{"formula": "orthorhombic ordered W0.2Mo0.8", "sg": "Fmmm", "case": "applied [001]–[010] shear of +5.4%", "xc": "PBEsol", "mean distance to the nearest neighbour [Å]": 2.713, "shortest distance from W to its first shell of neighbours [Å]": 2.719, "longest distance from W to its first shell of neighbours [Å]": 2.724}
{"formula": "monoclinic ordered W0.75Mo0.25O3", "sg": "Cm", "case": "uniaxial strain ∥ [100]: +2.4%, transverse dimensions constant", "xc": "r2SCAN", "remark": "doubtful", "electron effective mass [electron masses]": 0.47}
{"formula": "orthorhombic WGeSi", "sg": "Ibam", "case": "ε_[010] = -1.2%, uniaxial", "xc": "PBEsol", "density of states within about 0.4 eV of the Fermi level [states/eV per atom]": 0.202, "energy relative to the unstrained cell [meV/atom]": 2.879, "uniaxial stress, positive in tension [GPa]": -5.331}
{"formula": "monoclinic ordered Ga1.5Al0.5O3", "sg": "Cm", "case": "ε_[010] = -1%, uniaxial", "xc": "PBEsol", "hole mass (harmonic mean over directions) [m_e]": 3.640, "energy relative to the unstrained cell [meV/atom]": 0.979, "uniaxial stress, positive in tension [GPa]": -2.863}
{"formula": "trigonal ordered ReS1.5Se0.5", "sg": "P3m1", "xc": "PBE+D3(BJ)", "volume [Å³ per atom]": 17.3}
{"formula": "As2S3 (diarsenic trisulfide)", "case": "two-dimensional crystal, in the As2Se3 lattice", "xc": "PBEsol", "electron affinity [eV]": 5.09}
{"formula": "cubic cesium tin(IV) bromide", "xc": "PET-OMat-S+D3(BJ) (machine-learned potential)", "formation energy [eV per atom]": -1.56}
{"formula": "rhombohedral ScBi2FeO6", "sg": "R3", "xc": "SevenNet-0 (machine-learned potential)", "volume [Å³ per atom]": 13.4}
{"formula": "B2 MnZn", "sg": "Pm-3m", "case": "+1.6% equibiaxial strain in (001), other strain components zero", "xc": "PBE", "magnetic moment [μB per atom]": 0.00}
{"formula": "fcc lanthanum", "sg": "Fm-3m", "measured": "volume 37.13 Å³/atom (diffraction)", "xc": "WC", "volume [Å³ per atom]": 34.3}
{"formula": "InS", "sg": "P63mc", "xc": "PBEsol+D3(BJ)", "remark": "doubtful", "density of states within about 0.2 eV of the Fermi level [states/eV per atom]": 0.505, "mean Fermi velocity [10⁵ m/s]": 5.290}
{"formula": "orthorhombic Ti3N2O3", "sg": "Cmc21", "case": "under biaxial strain of +0.8% in the (001) plane", "xc": "PBE", "theoretical band gap [eV]": 1.81}
{"formula": "orthorhombic ordered NbAs0.5P0.5", "sg": "Imm2", "case": "ε_[001] = -1%, uniaxial", "xc": "SevenNet-0 (machine-learned potential)", "volume [Å³ per atom]": 17.0}
{"formula": "AlBN2", "sg": "P3m1", "case": "+1.5% biaxial strain in the (0001) plane", "xc": "GLLB-SC", "hole mass (harmonic mean over directions) [m_e]": 0.936}
{"formula": "WVO4", "sg": "Cmmm", "case": "no spin", "xc": "PBE", "lattice constant a [Å]": 6.705, "lattice constant b [Å]": 6.860, "lattice constant c [Å]": 2.775, "density [g/cm³]": 7.774, "mean distance to the nearest neighbour [Å]": 1.957}
{"formula": "trigonal Ta3Hf3C2N", "sg": "P3", "xc": "SevenNet-l3i5 (machine-learned potential)", "formation energy [eV per atom]": -0.76}
{"formula": "inverse perovskite Sc3AlC", "xc": "PET-OMat-S (machine-learned potential)", "remark": "without LO-TO splitting", "highest zone-center phonon [cm⁻¹]": 443}
{"formula": "CaH2O2", "case": "two-dimensional crystal", "xc": "PBEsol", "remark": "without LO-TO splitting", "highest zone-center phonon [cm⁻¹]": 3800}
{"formula": "triclinic Ag3VO4 (silver orthovanadate)", "sg": "P-1", "case": "under biaxial strain of +1% in the (001) plane", "measured": "unstrained Ag3VO4 (C2/c): volume 14.55 Å³/atom (153 K, diffraction)", "xc": "PET-OMAD-S (machine-learned potential)", "volume [Å³ per atom]": 14.1}
{"formula": "tetragonal NiO (nickel monoxide)", "sg": "P42/mmc", "measured": "NiO (R-3m): highest zone-centre phonon 398.6 cm⁻¹ (295 K, infrared reflectivity)", "xc": "rigid-ion Morse (force field)", "remark": "without LO-TO splitting", "highest zone-center phonon [cm⁻¹]": 782}
{"formula": "tetragonal Fe2Pt3Pd3", "sg": "P4mm", "case": "under biaxial strain of +2.4% in the (001) plane", "xc": "PBEsol", "density of states within about 0.2 eV of the Fermi level [states/eV per atom]": 1.063, "spin polarisation near the Fermi level [%]": -41.10, "largest spin moment on one atom [μB]": 3.226, "mean in-plane stress, positive in tension [GPa]": 5.200}
{"formula": "trigonal HgMg2Te3", "sg": "P3m1", "xc": "PBEsol", "volume [Å³ per atom]": 33.8}
{"formula": "monoclinic Pt3IrGeSi3", "sg": "Pm", "case": "under 16 GPa", "xc": "PW91", "density of states within about 0.2 eV of the Fermi level [states/eV per atom]": 0.227}
{"formula": "CuFeZr2O6", "sg": "R3", "xc": "PBE+U", "largest spin moment on one atom [μB]": 4.159}